According to SevenNet-0+D3(BJ) (machine-learned potential), BaSnTi2O6 (space group P4mm) (remark: doubtful: it relaxed to a cell whose proportions differ from the given one's by over 8%) has a heat of formation of -2.77 eV/atom.
At the DFT (PBE) level, WPtTe4 (space group P-3m1) (remark: doubtful: it includes the strain energy of another functional's geometry) shows a heat of formation of -0.04 eV/atom.
According to r2SCAN meta-GGA, Pb2SnCrS6 (space group Amm2) (remark: doubtful: it includes the strain energy of another functional's geometry) has a heat of formation of -0.42 eV/atom.
At the DFT (PBE) level, PtCoSe2 (space group R-3m) shows a heat of formation of -0.08 eV/atom.
According to MACE-MPA-0 (machine-learned potential), ordered Mg0.5Zn0.5Se (space group Pmc21) has a heat of formation of -0.98 eV/atom.
At the MACE-MPA-0 (machine-learned potential) level, TaW2 (space group Fmmm) shows a heat of formation of -0.06 eV/atom.
At the PET-MAD-S 1.6 (machine-learned potential) level, MgSiN2 (space group P-6m2) shows a heat of formation of 0.36 eV/atom.
At the DFT-LDA level, MgIn2SiO6 (space group I4/m) shows a heat of formation of -2.30 eV/atom.
According to DFT (PBE), ScAlSb2 (space group P3m1) has a heat of formation of -0.26 eV/atom.
At the PET-MAD-S 1.6 (machine-learned potential) level, W6RhPt (space group P4/mmm) shows a heat of formation of 0.09 eV/atom.
At the DFT (PBEsol) level, In2AlSb3 (space group I-4m2) shows a heat of formation of -0.08 eV/atom.
According to r²SCAN+SOC, ZrTa (space group Cmmm) has a heat of formation of 0.19 eV/atom.
According to PBE+U, NiZnVO4 (space group Cmcm) has a heat of formation of -1.75 eV/atom.
At the DFT (PBE) level, anti-PbCl2-type Cs2Se (starting from the P21/c structure) (remark: doubtful: it includes the strain energy of another functional's geometry) shows a heat of formation of -1.05 eV/atom.
According to LAK, HfW2VO8 (space group P-4m2) (remark: doubtful: it includes the strain energy of another functional's geometry) has a heat of formation of -2.63 eV/atom.
According to DFT (PBEsol), SnWS5 (space group I4mm) has a heat of formation of -0.05 eV/atom.
At the MS2 level, PbSnF4 (space group R-3m) (remark: doubtful: it includes the strain energy of another functional's geometry) shows a heat of formation of -2.25 eV/atom.
According to r2SCAN meta-GGA, ordered BaZr0.5Ti0.5O3 (space group P4/mmm) (starting from the P4/mmm structure) (remark: doubtful: it includes the strain energy of another functional's geometry) has a heat of formation of -3.51 eV/atom.
According to DFT-LDA, IrInP (space group F-43m) has a heat of formation of -0.01 eV/atom.
At the DFT (PBEsol) level, Sc2GaAlS5O (space group Cm) shows a heat of formation of -1.57 eV/atom.
According to DFT-LDA, SnBi2Se4 (space group Cmme) (remark: doubtful: it includes the strain energy of another functional's geometry) has a heat of formation of -0.29 eV/atom.
At the r2SCAN meta-GGA level, Na8InHg3Pb4 (space group P-6m2) (remark: doubtful: it includes the strain energy of another functional's geometry) shows a heat of formation of -0.22 eV/atom.
According to DFT (PBEsol), RuFeSi4 (space group R-3m) has a heat of formation of -0.36 eV/atom.
At the r2SCAN meta-GGA level, NiCo2Si3 (space group P4/mmm) (remark: doubtful: it includes the strain energy of another functional's geometry) shows a heat of formation of -0.28 eV/atom.
At the r2SCAN meta-GGA level, Ru2Ni (space group P-3m1) (remark: doubtful: it includes the strain energy of another functional's geometry) shows a heat of formation of 0.18 eV/atom.
At the DFT-LDA level, WP2 (space group I4/mmm) shows a heat of formation of -0.13 eV/atom.
According to MACE-MPA-0 (machine-learned potential), HfGe3Si2N8 (space group Pm) has a heat of formation of -0.63 eV/atom.
According to PET-MAD-S 1.6 (machine-learned potential), orthorhombic PtSi (space group Pnma) has a heat of formation of -0.69 eV/atom. In the lab, it shows a formation enthalpy of -120 kJ/mol (298.15 K).
At the SevenNet-l3i5 (machine-learned potential) level, Ta4Nb2C3N3 (space group P-62m) shows a heat of formation of -0.63 eV/atom.
According to DFT (PBEsol), Zr2N (space group P42/mnm) has a heat of formation of -1.54 eV/atom.
According to rev-vdW-DF2, SbBN2 (space group P-3m1) has a heat of formation of 0.39 eV/atom.
According to rev-vdW-DF2, Pb5C4Ge (space group R3m) has a heat of formation of 1.29 eV/atom.